| Compound | Space group | System | Functional | Remark | Result | expt. |
|---|---|---|---|---|---|---|
| ZnIn2Te4 | I-4 | - | LAK | - | E_form -0.5 eV atom⁻¹ | - |
| BaCuSF | P4/nmm | r2SCAN-optimized structure | B3LYP | - | theoretical energy gap 3.2 eV | band gap 3.2 eV (optical measurement) |
| GdRh2 | Fd-3m | - | DFT (LDA) | - | lattice parameter a 7.394 angstrom | a = 7.525 Å (MgCu2 type) |
| K2ReH9 | P-62m | - | r2SCAN+rVV10, corrected for spin-orbit coupling | - | E_form -0.3 eV atom⁻¹ | - |
| Ti2Ga | P6_3/mmc | - | optB88-vdW | - | E_form -0.4 eV atom⁻¹ | formation enthalpy -117 kJ/mol (give or take 0.015, by high-temperature direct synthesis calorimetry) |
| CrOCl | Pmmn | - | LAK | - | lattice parameter a 3.230 angstrom; lattice parameter b 3.892 angstrom; c-axis lattice parameter 7.755 angstrom | a = 3.179 Å (on the paper's own axes) |
| chalcopyrite AgGaTe2 | - | - | r2SCAN+D4 | - | V/N 30 Å^3/atom | volume 29.51 Å³/atom (diffraction) |
| CsCl-type TmCd | Pm-3m | - | optB88-vdW | - | elastic stiffness c33 83.0 GPa; elastic stiffness c44 45.1 GPa; elastic stiffness c66 45.1 GPa | - |
| GdFeO3 perovskite | - | - | DFT (r2SCAN) | without LO-TO splitting | highest optical phonon frequency at Γ 626 1/cm | highest zone-centre phonon 640.5 cm⁻¹ (powder, 80 K, Raman) |
| CdCr2Se4 spinel | - | - | DFT (r2SCAN) | - | site-resolved spin magnetic moment of Cr 2.96 μ_B | - |
| marcasite-type OsSb2 | - | - | r2SCAN+rVV10 | - | E_form -0.1 eV atom⁻¹ | formation enthalpy -22.2 kJ/mol (powder, high-temperature direct synthesis calorimetry) |
| EuIr2Si2 | I4/mmm | - | HSEsol | - | E_form -1.1 eV atom⁻¹ | - |
| A15 Cr3Ga | - | - | vdW-DF3-opt2 | - | site-resolved spin magnetic moment of Cr 0.00 μ_B | - |
| α-SnS | Pnma | - | r2SCAN0 | - | theoretical minimum vertical gap between the valence and conduction bands 2.64 eV | smallest direct gap 1.3 eV (alpha-SnS, orthorhombic Pnma, single crystal, 300 K, spectroscopic ellipsometry) |
| CdI2-type TiCl2 | P-3m1 | - | r2SCANh | - | theoretical energy gap 2.1 eV | - |
| C15 HfV2 | Fd-3m | - | DFT (LDA) | - | bulk modulus K 169 GPa | bulk modulus 117 GPa (sound velocity) |
| α-Fe2O3 | R-3c | - | DFT (LDA) | - | elastic stiffness c33 424 GPa; elastic stiffness c44 172 GPa; elastic stiffness c66 121 GPa | C33 299.2 GPa (single crystal, 298 K, ultrasonic), C44 85.3 GPa (hematite, single crystal, natural crystal, slightly imperfect), C66 93.5 GPa (hematite, single crystal) |
| B20 FeGe | - | - | hybrid DFT (HSE06) | - | V/N 14 Å^3/atom | volume 12.89 Å³/atom (diffraction) |
| rock-salt EuSe | Fm-3m | - | optB86b-vdW | - | site-resolved spin magnetic moment of Eu 6.75 μ_B | ordered moment 6.96 μB (NaCl type, for Eu, extrapolated to 0 K) |
| Ba3Tb2P4S16 | Pbcn | r2SCAN-optimized structure | hybrid DFT (HSE06) | 4f levels left out | theoretical minimum vertical gap between the valence and conduction bands 3.40 eV | - |
| CsNO3-II | - | - | DFT (PBE) | - | V/N 19 Å^3/atom | volume 17.70 Å³/atom (diffraction) |
| zincochromite (ZnCr2O4) | - | - | r2SCAN+U, at 300 K with vibrations | - | V/N 10 Å^3/atom | volume 10.32 Å³/atom (298 K, diffraction) |
| L12 FeNi3 | - | - | HSEsol | - | site-resolved spin magnetic moment of Fe 3.52 μ_B; site-resolved spin magnetic moment of Ni 0.98 μ_B | ordered moment 2.75 μB (for Fe, neutron diffraction), ordered moment 0.65 μB (for Ni, neutron diffraction) |
| wulfenite (PbMoO4) | - | - | optB86b-vdW | - | theoretical energy gap 2.6 eV | - |